crystal & symmetry & system & expt. & theory & remark & result \\
\hline
In₅IrSr & P4/mmm & (113) surface plane & - & DFT-r2SCAN & - & surface energy per unit area 0.8 J/m^2 \\
TaCuO₃ & C2/m & - & TaCuO3 (R-3c): band gap 2.23 eV (powder, diffuse reflectance) & PBE0 & - & calculated band gap 3.7 eV \\
MoVB₂ & Amm2 & (001) surface plane & - & DFT-r2SCAN & - & surface energy per unit area 3.6 J/m^2 \\
AgYSb₂ & P4/nmm & (102) surface plane & - & DFT-r2SCAN & - & work function φ 4.2 eV \\
Al₂SiTe & I4̄2d & - & - & r2SCAN+rVV10 & - & density 3.32 g/cm³; signed distance to the hull of all other phases (positive above) 41 meV per atom; cohesive energy (E_coh) 3.88 eV per atom \\
Ti₇Ga₂O₆ & C2/m & - & - & linear response in r2SCAN & - & electron-phonon coupling constant λ 0.38 \\
byströmite (MgSb₂O₆) & - & - & - & Boltzmann equation in r2SCAN & - & relative coherence contribution to the lattice thermal conductivity at room temperature (BTE, r2SCAN) 1.02 %; κph anisotropy ratio (max/min, 300 K, r2SCAN-BTE) 1.20; smallest principal value of the lattice thermal conductivity tensor at room temperature calculated with the r²SCAN functional 27.6 W/m-K; mean relative phonon linewidth at room temperature (BTE, r2SCAN) 0.71 %; direction-averaged lattice contribution to the thermal conductivity at room temperature from Boltzmann transport theory at the r2SCAN level 29.43 W/m-K \\
CdBeSi₂P₄ & I4̄ & - & - & r2SCANh & - & calculated Eg (direct) 2.15 eV; calculated band-gap energy (incl. SOC) 2.09 eV; density 3.32 g/cm³; signed distance to the hull of all other phases (positive above) 49 meV per atom \\
Ga₂Sr₃O₆ & I4/mmm & - & - & DD-r2SCANH with spin-orbit coupling & - & calculated band gap 4.0 eV \\
Y₂PbTe₄ & Pnma & (001) surface plane & - & DFT-r2SCAN & - & ionisation energy 5.3 eV \\
orthorhombic Mo₃Lu₂O₁₂ & - & - & - & r2SCAN with independent particles and HSE06's gap, at 589 nm & - & birefringence Δn at 589 nm for a photon energy below the direct gap 0.008; sub-direct-gap refractive index n(589 nm) 1.83 \\
La3Bi7 & Cmmm & - & - & r2SCAN, from the optical spectrum & - & intraband plasma frequency 4.38 eV \\
Co₃Fe₅ & Im3̄m & - & - & r2SCAN, with independent particles & - & Im(ñ) of the film at 365 nm 3.28; film n at 365 nm 2.83 \\
InAuMg & P6̄2m & - & - & DFT-r2SCAN & - & total magnetic moment per atom 0.0 μB/atom \\
BaCN2 & R-3c & - & BaCN2 (orthorhombic, Pn21a or Pnma): density 3.11 g/cm³ (single crystal, X-ray density, X-ray diffraction) & DFT-r2SCAN & - & density 3.67 g/cm³; signed distance to the hull of all other phases (positive above) 52 meV per atom; cohesive energy (E_coh) 5.69 eV per atom \\
GdY3V4O16 & C222 & - & - & Boltzmann equation in r2SCAN+U & - & proportion of κ_lat due to intermode phonon tunnelling at room temperature (Boltzmann transport, r²SCAN+U) 9.39 %; average frequency-normalised phonon broadening at room temperature from r2SCAN+U Boltzmann transport calculations 2.08 % \\
BaZn₂B₂O₆ & P2₁2₁2₁ & - & volume 12.63 Å³/atom (diffraction) & DFT-r2SCAN & - & atomic volume 13 Å³/atom \\
Al6Ge5 & R-3c & - & - & DD-RSH-CAM with spin-orbit coupling & - & calculated DD-RSH-CAM minimum direct gap minus fundamental gap 0.31 eV \\
Tm₂Te₃ & Fddd & - & - & DFT-HSE06 & 4f levels left out & calculated Eg (direct) 1.22 eV; calculated band-gap energy (incl. SOC) 0.89 eV \\
ZnLa₃O & Imma & - & - & DFT-r2SCAN & - & r2SCAN Fermi-surface spread of the superconducting gap Δk, including any spin-orbit correction 64 %; intrinsic London penetration depth from r²SCAN, with any correction for spin-orbit coupling 88 nm; coherence length ξ of the defect-free superconductor from r2SCAN, with any correction for spin-orbit interaction 114 nm; λ⟨ω²⟩ (r2SCAN, with any SOC correction) 142 meV²; Allen-Dynes logarithmic average frequency ωln (r2SCAN, any SOC correction included) 7.5 meV \\
Pd₃Ca₂ & R3̄m & - & - & r2SCAN+rVV10 & - & modulus of rigidity 25 GPa; tensile modulus 67 GPa \\
In₂Ba₄Te₂Se₅ & P4/mbm & - & - & Boltzmann equation in r2SCAN & - & relative coherence contribution to the lattice thermal conductivity at room temperature (BTE, r2SCAN) 14.10 %; κph anisotropy ratio (max/min, 300 K, r2SCAN-BTE) 1.02; worst-direction phonon thermal conductivity kph at room temperature (Boltzmann transport, r2SCAN) 0.83 W/m-K; mean relative phonon linewidth at room temperature (BTE, r2SCAN) 2.18 %; direction-averaged lattice contribution to the thermal conductivity at room temperature from Boltzmann transport theory at the r2SCAN level 0.84 W/m-K \\
CuAl2-type NiTa₂ & I4/mcm & - & - & DFT-r2SCAN & - & ωp,mid/ωp,max (principal values) 0.86; solar absorptance of a flat surface 39 %; daylight transmittance at a film thickness of 200 nm 0.00 %; Q_LSP (−ε′/ε″) at 555 nm 0.16; reflectivity at 555 nm 58 %; reflectance difference between polarizations at 555 nm 5 points \\
Zn₂SiSe₄ & I4̄2m & - & - & DD-r2SCANH with spin-orbit coupling & - & calculated band gap 3.6 eV \\
Ir₃Ge₇ & Im3̄m & - & - & DFT-PBEsol & - & modulus of rigidity 96 GPa; tensile modulus 241 GPa \\
cubic HfO2 & Fm-3m & - & HfO2 (phase not stated): smallest direct gap 5.9 eV & DFT-HSE06 & - & calculated Eg (direct) 5.43 eV \\
sinnerite (Cu₆As₄S₉) & - & - & - & DD-RSH-CAM with spin-orbit coupling & - & calculated band gap 1.2 eV \\
GaMnCuS₃ & Cm & - & - & DFT-r2SCAN & - & density 4.03 g/cm³; signed distance to the hull of all other phases (positive above) 23 meV per atom; cohesive energy (E_coh) 3.96 eV per atom \\
SnBeAg₂Se₄ & I4̄2m & - & - & r2SCAN+rVV10 & - & enthalpy of formation -0.4 eV per atom \\
MgTc & Pm-3m & - & - & r2SCAN+rVV10 & - & atomic volume 16 Å³/atom \\
Cd8TeSe7 & F-43m & gap: G0W0, wavelength: 1550, height: 310 & - & MPB, on r2SCAN with the gap of G₀W₀@r2SCAN & - & minimum waveguide pitch (two guides, λ = 1550 nm) 1614 nm \\
Al₂Zr₅C₃ & R3̄m & - & - & linear response in r2SCAN & - & electron-phonon coupling constant λ 0.35 \\